Calculated properties

At the HSE level, As2CaO6 (P-31m) shows a calculated band gap of 5.65 eV.

At the HSE level, In5Ga2N7 (I-4m2) shows a calculated band gap of 0.95 eV.

At the HSE level, HfNbTa (P3m1) shows a calculated band gap of 0.00 eV.

At the HSE level, ordered Mg0.5Zn0.5Zr (P4mm) shows a calculated band gap of 0.00 eV.

According to HISS, ThSi2-type yttrium disilicide (+1% (001) biaxial strain) has a calculated band gap of 0.00 eV. When unstrained YSi2 (phase not stated) is measured, the band gap is 0 eV (metallic, no gap).

According to r2SCAN+D3(BJ)-ATM, LaO6PtSb (P312) (under biaxial strain of +1.6% in the (0001) plane, other dimensions fixed) has a calculated band gap of 2.67 eV.

According to HSE, InScSeTe2 (R-3m) (in the unit cell of BiScSeTe2) has a calculated band gap of 0.78 eV.

At the HSE level, rubidium hexafluorotitanate(IV) (Fm-3m) shows a calculated band gap of 7.34 eV.

According to HSE, Cu2ZnSiS2Se2 (Fmm2) (-2% biaxial strain in the (001) plane) has a calculated band gap of 2.09 eV.

According to TASK, BeZnS2 (P3m1) (-3% uniaxial strain along [1-100], other dimensions held) has a calculated band gap of 4.11 eV.

At the DD-RSH-CAM level, Ca3O4Zn (Cmmm) shows a calculated band gap of 6.12 eV.

According to rMS-RPBEl, Ba3Y (Fm-3m) has a calculated band gap of 0.00 eV.

At the HSE level, SeTeTi (P3m1) shows a calculated band gap of 0.00 eV.

At the HSE level, ordered Ge0.1Si0.9 (I-4) shows a calculated band gap of 1.14 eV.

According to r2SCAN+SOC, Ga3SbN3As (P3m1) has a calculated band gap of 0.00 eV.

At the r²SCAN level, AlNiSc (P-62m) shows a calculated band gap of 0.00 eV.

At the HSE level, HgGa4P4Te (R3m) (-1.2% biaxial strain in the (0001) plane) shows a calculated band gap of 0.39 eV.

According to GGA-PBEsol, GaLi3 (Fm-3m) (-2.4% (110) biaxial strain) has a calculated band gap of 0.00 eV.

According to GGA-PBEsol, ScAl2Ga2N5 (R3m) has a calculated band gap of 2.49 eV.

At the DFT-LDA level, AlLaTe2 (Pm) (under uniaxial strain of -2.4% in the [001] direction) shows a calculated band gap of 0.27 eV.

According to HSE, CuPt2Si (C2/m) has a calculated band gap of 0.00 eV.

At the SCAN level, CdGeLi2Se2Te2 (Fmm2) (-1% (010) biaxial strain) shows a calculated band gap of 0.88 eV.

At the HSE level, AuCuCoSn (P3m1) (at 10 GPa) shows a calculated band gap of 0.00 eV.

According to GGA-PBEsol, NbO12Rb4Ta3 (Im-3m) (in the unit cell of K4Ta3NbO12) has a calculated band gap of 1.93 eV.

At the HSE03+SOC level, BiHf2NaO6 (R3) shows a calculated band gap of 4.09 eV.

According to DD-r2SCANH, SrN3F (P21/m) has a calculated band gap of 7.60 eV.

At the SCAN0 level, zincblende zinc monoselenide shows a calculated band gap of 3.31 eV. In the lab, ZnSe (F-43m) shows a band gap of 2.6 eV (300 K).

At the BEEF-vdW level, CuMn2Y (R3m) (in the unit cell of YMn2Zn) shows a calculated band gap of 0.00 eV.

At the DD-r2SCANH level, Na2O4Rb2Th (C2/m) shows a calculated band gap of 4.90 eV.

At the r2SCAN0 level, AlGa5N6 (C222) shows a calculated band gap of 4.54 eV.

According to HSE, BiLaPd (F-43m) has a calculated band gap of 0.50 eV. Measurements on it find a band gap of 0.05 eV (polycrystal, thermal activation of resistivity above room temperature).

According to evGW0@r2SCAN, half-Heusler ZrNiGe (F-43m) (+3% biaxial strain in the (001) plane) has a calculated band gap of 1.18 eV.